With PBEsol on HSE06 bands+SOC, we obtain for tetragonal Si3GeSn2 in I-4m2, no. 119 (+1% isotropic strain within the (001) plane) (remark: doubtful) a spherically averaged electron mobility μn (300 K) of 8090 cm²/(V s), an average in-plane electron mobility at 300 K (strain plane) of 9233 cm²/(V s) and a cross-plane electron mobility (normal to the strained plane, 300 K) of 5806 cm²/(V s).
With PET-MAD-S 1.6 (machine-learned potential), we obtain for tetragonal ZnBaAsH in P4/nmm, no. 129 (remark: without LO-TO splitting) an ω_max(Γ) of 872 1/cm.
With hybrid DFT (HSE06), we obtain for Ga5As4Sb in I-4m2 a theoretical lowest direct band-gap energy E_dir of 0.903 eV.
With HSE12s, we obtain for tetragonal CoRuLaB2 in I-4m2, no. 119 a bulk modulus K of 130 GPa.
With hybrid DFT (HSE06), we obtain for tetragonal Al2TeSe4 in I4/m, no. 87 (pressure: 1.5 GPa) a theoretical VBM–CBM gap of 2.21 eV.
With DFT (PBEsol), we obtain for tetragonal germanium disulfide (GeS2) in I-42d, no. 122 (+2.4% strain applied along the [110] axis) an average volume per atom of 23.7 Å³ per atom. Experiment gives unstrained GeS2 (I-42d) a volume of 22.88 Å³/atom (diffraction).
With hybrid DFT (HSE06), we obtain for rhombohedral KFrF2 in R-3m, no. 166 ((0001)-plane biaxial strain: -3.6%, cell clamped out of plane) a theoretical VBM–CBM gap of 7.14 eV.
Calculations on NbPt in Amm2 with DFT (r2SCAN) (remark: without LO-TO splitting) yield an ω_max(Γ) of 212 1/cm.
With optB88-vdW, we obtain for rock salt indium monoselenide in Fm-3m, no. 225 (+0.75% isotropic strain within the (001) plane) (remark: doubtful: the k-mesh, or the interpolation on it, may be too coarse) an average volume per atom of 26.6 Å³ per atom.
Calculations on TiN in P63/mmc with PBEsol+DMFT yield a largest persistent d-electron local moment in the paramagnet of 0.091 μB, a largest instantaneous d-electron local moment of 1.401 μB and a quasiparticle mass renormalization of 1.197.
Calculations on trigonal Ag2RbFrTe2 in P-3m1, no. 164 (pressure: 3 GPa) with AM05 yield a softest optical mode frequency at q = 0 (negative if unstable) of 43.91 1/cm.
With DFT (PBEsol), we obtain for monoclinic Pt2Cs4S2TeSe in Cm, no. 8 (pressure: 4 GPa) a softest optical mode frequency at q = 0 (negative if unstable) of 38.87 1/cm.
Calculations on triclinic Ga2CaS3Se in P1, no. 1 with DFT (LDA) yield an E_form of -1.19 eV per atom.
Calculations on BaAu2SiTe3Se in P1 (+1.6% uniaxial strain along [100], other dimensions held) with evGW0@r2SCAN yield a theoretical lowest direct band-gap energy E_dir of 1.752 eV.
With hybrid DFT (HSE06), we obtain for VGeP in P4/nmm a N(E) within ~0.2 eV of EF of 0.152 states/eV per atom, a G_VRH of 127.8 GPa, a modulus of elasticity (Hill average) of 306.1 GPa, an elastic constant C11 of 339.1 GPa, an elastic constant C12 of 91.92 GPa and an elastic constant C13 of 56.63 GPa.
Calculations on AgZnGe in F-43m with DFT (r2SCAN) yield an E_form of 0.22 eV per atom.
With MACE-MPA-0+D3(BJ) (machine-learned potential), we obtain for rhombohedral magnesium telluride (MgTe) in R-3m, no. 166 (-0.5% isotropic strain within the (0001) plane) a softest optical mode frequency at q = 0 (negative if unstable) of 64.40 1/cm.
Calculations on rhombohedral Mg4SSe2Te in R3m, no. 160 with TASK yield a directionally averaged hole effective mass (harmonic mean) of 0.564 m_e.
With PBEsol+SOC, we obtain for tetragonal Co3MoTi4 in P4/mmm, no. 123 a N(E) within ~0.2 eV of EF of 0.953 states/eV per atom.
With WC, we obtain for cubic AgLa2Si in Fm-3m, no. 225 a softest optical mode frequency at q = 0 (negative if unstable) of 79.15 1/cm.
Calculations on tetragonal GaKMg2S4 in I-42m, no. 121 with DFT (PBEsol) yield an elastic constant C33 of 30.66 GPa, an elastic constant C44 of 20.59 GPa, an isotropic Poisson ratio (VRH) of 0.322, an isotropic aggregate VP of 4.923 km/s, a shear sound speed (polycrystalline) of 2.522 km/s and a Debye temperature ΘD from the average sound velocity of 296.8 K.
With HISS, we obtain for cubic MnZr3O in Pm-3m, no. 221 a N(E) within ~0.2 eV of EF of 0.502 states/eV per atom, a spin polarization near the Fermi level of -31.88 % and a maximum spin magnetic moment on a single atom of 4.528 μB.
With r2SCAN+rVV10, we obtain for hexagonal Ga3Fe2Ti3 in P-62m, no. 189 an E_form of -0.32 eV per atom.
Calculations on Ag3InGa2O6 in C2/m with DFT (r2SCAN) (remark: doubtful) yield a directionally averaged hole effective mass (harmonic mean) of 0.743 m_e.